Simulation summary

Calculations on orthorhombic FeSe2 with OFR2 yield a net magnetization of 0.00 Bohr magnetons per atom. With rVV10, we obtain for Mn3O4 (I41/amd) a lattice constant a of 5.785 Å and a cell length c of 9.483 Å. When it is measured, a = 5.762, c = 9.439 Å (tetragonal). Calculations on strontiofluorite (SrF2) with r2SCANh yield an atomic volume of 16.1 Å^3/atom. When it is measured, the volume is 16.26 Å³/atom (diffraction). Calculations on BiTeI (P3m1) (based on the r²SCAN-rVV10 crystal structure) with r2SCAN0 yield a calculated band gap of 2.43 eV. As measured, it has a band gap of 0.36 eV (trigonal polar layered, optical spectroscopy). Calculations on NaInTe2 (I4/mcm) with optB88-vdW yield a formation enthalpy of -0.60 eV per atom. Calculations on c-Zr3N4 (I-43d) with DFT-PBE yield a formation enthalpy of -1.48 eV per atom. With GLLB-SC, we obtain for tetragonal scheelite BiVO4 (r²SCAN-relaxed geometry) a calculated minimum direct band gap of 3.42 eV. With rev-vdW-DF2, we obtain for InI (Cmcm) a calculated band gap of 1.24 eV. Calculations on orthorhombic SrH2 with MS2 yield an atomic volume of 14.7 Å^3/atom. When it is measured, the volume is 14.93 Å³/atom (293 K, diffraction). Calculations on Rb3Sb2Br9 (P-3m1) with B3LYP yield an atomic volume of 41.3 Å^3/atom. In the lab, it shows a volume of 37.89 Å³/atom (diffraction). Calculations on pyrochlore KOs2O6 with DFT (r2SCAN) yield a spin moment at the Os site of 0.70 μB. Calculations on MoPt2-type VPt2 with r2SCAN-L yield a formation enthalpy of -0.54 eV per atom. As measured, it has a formation enthalpy of -111.6 kJ/mol (direct synthesis calorimetry at 1473 K). With DFT-PBEsol, we obtain for tetragonal CsAuCl3 perovskite an atomic volume of 29.1 Å^3/atom. Measurements on CsAuCl3 (I4/mmm) find a volume of 30.49 Å³/atom (diffraction). With DFT-PBEsol, we obtain for GdRh (Pm-3m) an atomic volume of 19.7 Å^3/atom. In experiments on it, the volume is 20.27 Å³/atom (diffraction). With B3LYP, we obtain for spinel Na2WO4 a static dielectric constant ε_0 of 6.2. Experimentally, it has a static permittivity of 5.7 (ceramic, microwave frequency, cold sintered, optimized sintering and heat treatment). With optB88-vdW, we obtain for Tl2BiP2S7 (C2/c) an atomic volume of 26.1 Å^3/atom. As measured, it has a volume of 25.30 Å³/atom (175 K, diffraction). With DFT (r2SCAN), we obtain for szomolnokite (FeSO4·H2O) (C2/c) a bulk modulus B of 52 GPa. As measured, it has a bulk modulus of 45 GPa (high-pressure diffraction). With B3LYP, we obtain for BaTi4O9 (Pmmn) an atomic volume of 12.7 Å^3/atom. Calculations on Mn3Sn (P6_3/mmc) with DFT (r2SCAN) (remark: in the listed cell's axes, as a mean over any domains of the calculated Cmcm structure) yield an elastic modulus C11 of 126 GPa, an elastic modulus C12 of 41.1 GPa, an elastic modulus C13 of 41.4 GPa, an elastic modulus C33 of 147 GPa, an elastic modulus C44 of 38.1 GPa and an elastic modulus C66 of 42.5 GPa. When it is measured, the C13 is 18.1 GPa (hexagonal kagome, antiferromagnetic, single crystal, 300 K, resonant ultrasound spectroscopy), the C33 is 165.3 GPa (hexagonal kagome, antiferromagnetic, single crystal, 300 K, resonant ultrasound spectroscopy), the C44 is 52 GPa (hexagonal kagome, antiferromagnetic, single crystal, 300 K, resonant ultrasound spectroscopy) and the C66 is 50.8 GPa (hexagonal kagome, antiferromagnetic, single crystal, 300 K, resonant ultrasound spectroscopy). With HSE06+D3, we obtain for cubic Y2O3 (Ia-3) an elastic modulus C33 of 232 GPa, an elastic modulus C44 of 77.7 GPa and an elastic modulus C66 of 77.7 GPa. As measured, it has a C44 of 74.6 GPa (cubic). With hybrid DFT (HSE06), we obtain for Ba3Dy2P4S16 (Pbcn) (r²SCAN-relaxed geometry) (remark: 4f levels left out) a calculated minimum direct band gap of 3.41 eV. With vdW-DF3-opt2, we obtain for rock-salt YS (Fm-3m) an elastic modulus C33 of 255 GPa, an elastic modulus C44 of 22.5 GPa and an elastic modulus C66 of 22.5 GPa. In the lab, it shows a C44 of 30 GPa. Calculations on CsCl-type TlBr (Pm-3m) with RPBE yield an electronic contribution to the dielectric constant of 4.93. Measurements on TlBr (Pm-3m) find an electronic permittivity of 5.4 (from n squared). Calculations on MnPd (Pm-3m) with vdW-DF-cx yield a spin moment at the Mn site of 3.69 μB. In the lab, MnPd (P4/mmm) shows an ordered moment of 4.4 μB (for Mn, neutron diffraction).